DFT results

DFT (PBEsol) predicts that trigonal MgZnO2 (P3m1) (under biaxial strain of +1% in the (0001) plane) has a calculated VBM–CBM gap of 1.63 eV. In experiments on Mg0.5Zn0.5O (alloy), the band gap is 4.5 eV (film).
PBE+D3(BJ) gives MgAl2O4 (Imma) a calculated VBM–CBM gap of 4.78 eV.
HSE06@PBE predicts that orthorhombic Mg3PAs (Cmme) (-3% biaxial strain parallel to (100), zero out-of-plane strain) has a calculated VBM–CBM gap of 1.32 eV.
GW (G₀W₀@LDA) predicts that zinc-blende ZnS (F-43m) (-1% biaxial strain in the (111) plane) has a calculated VBM–CBM gap of 3.19 eV. Experimentally, unstrained ZnS (β, F-43m) has a band gap of 3.6 eV (0 K).
HSE06@PBE gives orthorhombic As2O5 (Fdd2) a calculated VBM–CBM gap of 4.03 eV.
PBE0@PBE predicts that orthorhombic TlGaSeTe (Fmmm) has a calculated VBM–CBM gap of 1.31 eV.
DFT (PBE) predicts that rhombohedral YLuO3 (R3c) (-0.75% uniaxial deformation along [11-20]) has a calculated VBM–CBM gap of 4.61 eV.
B3LYP gives tetragonal ScTaO4 (P-4m2) a calculated VBM–CBM gap of 4.46 eV.
rev-vdW-DF2 predicts that orthorhombic BeGeF4 (Pnma) has a calculated VBM–CBM gap of 5.27 eV.
PBE0 predicts that cubic Sr2ZrTiO6 (Fm-3m) has a calculated VBM–CBM gap of 4.75 eV.
GW (G₀W₀@PBEsol) predicts that trigonal SnSSe (P-3m1) (under biaxial strain of -1.6% in the (0001) plane) has a calculated VBM–CBM gap of 1.22 eV. Measurements on SnSSe (alloy, P-3m1) find a band gap of 1.59 eV (nanostructure, diffuse reflectance).
GFN1-xTB (tight binding) predicts that monoclinic HfTi3O8 (C2/m) (under biaxial strain of +2% in the (100) plane) has a calculated VBM–CBM gap of 1.35 eV.
r2SCAN meta-GGA gives Sn2GeSiO8 (P1) a calculated VBM–CBM gap of 2.41 eV.
PBE+D3(BJ) gives hexagonal WSSe (P-6m2) (P-6m2 ordering, 7% unlike pairs) a calculated VBM–CBM gap of 0.32 eV. As measured, WSSe (P3m1) has an optical gap of 1.84 eV (film, 1 layer, photoluminescence band centre).
AM05 gives monoclinic Na3Ag2Cl5 (C2/m) (+0.75% uniaxial deformation along [001]) a calculated VBM–CBM gap of 2.60 eV.
GW (G₀W₀@PBE) predicts that h-BN (P63/mmc) has a calculated VBM–CBM gap of 5.07 eV. Experimentally, it has a band gap of 5.97 eV (h-BN, approximate).